Simulation summary

formula  space group  system  experiment  functional  remark  result
W₄SO₇  R3  -  -  vdW-DF2  -  electronic density of states near the Fermi level (within about 0.4 eV) 0.642 states/eV per atom
CoCu3Al4  Cmmm  -  -  vdW-DF2  -  theoretical E_gap 0.0 eV
TiP-type HfAs  P6₃/mmc  -  -  DFT-r2SCAN  -  electronic density of states near the Fermi level (within about 0.2 eV) 0.282 states/eV per atom
C₈H₂I₄O₄  C2/m  -  -  rVV10  -  directional harmonic mean hole mass ⟨1/m_h*⟩⁻¹ 1.339 m0; Hill shear modulus 5.92 GPa; VRH-averaged elastic modulus E 15.56 GPa; Voigt-Reuss-Hill Poisson ratio ν_VRH 0.313
TaNbB₃  Amm2  -  -  DFT-r2SCAN  -  volume per atom 10 Å^3/atom
In3Ga4P6As  Cm  -0.75% biaxial strain in the (100) plane  -  DFT-r2SCAN  -  volume per atom 23 Å^3/atom
HfZrPdS6  P1  -  -  rev-vdW-DF2  -  volume per atom 20 Å^3/atom
HfZrIr₂Co₂Tl₂  P4̄m2  -  -  DFT-PBEsol  -  electronic density of states near the Fermi level (within about 0.2 eV) 0.381 states/eV per atom; DOS spin polarization near E_F 63.64 %; Hill shear modulus 57.23 GPa; VRH-averaged elastic modulus E 155.6 GPa; second-order elastic constant C11 282.2 GPa; second-order elastic constant C12 108.5 GPa
GdYP₂  R3̄m  +2.4% biaxial strain in the (0001) plane  -  DFT-r2SCAN  -  magnetization M 1.7 μ_B/atom
Sc2FeAlC  P4/mmm  at 12 GPa  -  DFT (LDA)  -  volume per atom 13 Å^3/atom
Pb₅SnSe₆  P3̄m1  +2% biaxial strain in the (11-20) plane  -  DFT-HSE06  -  lattice parameter a 4.392 Å; c 21.72 Å; mass per unit volume 7.583 g/cm^3; average distance from each atom to its closest neighbor 3.074 Å; shortest Sn–neighbor distance in the first coordination shell 3.032 Å; d_max from Sn to its first coordination shell 3.089 Å
Cr2TaNbC4  P2/m  -  -  DFT-PBEsol  without LO-TO splitting  highest phonon wavenumber at q = 0 (without LO–TO splitting) 704 cm-1
Zn2SnGeO6  R3  -  -  rigid-ion Morse (force field)  -  bulk modulus K 210 GPa
Cu₂GaInO₄  P3̄m1  -  -  DFT-HSE06  -  theoretical smallest direct gap 3.011 eV
YFeO₃  R3̄c  -  -  DFT-PBEsol  -  electronic density of states near the Fermi level (within about 0.2 eV) 0.678 states/eV per atom; DOS spin polarization near E_F -66.80 %; max. atomic spin moment m_s 2.399 μ_B
SnO  Pmn21  -1% biaxial strain in the (100) plane  unstrained SnO (P4/nmm): volume 18.13 Å³/atom (296 K, diffraction)  CHGNet 0.3.0+D3(BJ) (machine-learned potential)  -  volume per atom 18 Å^3/atom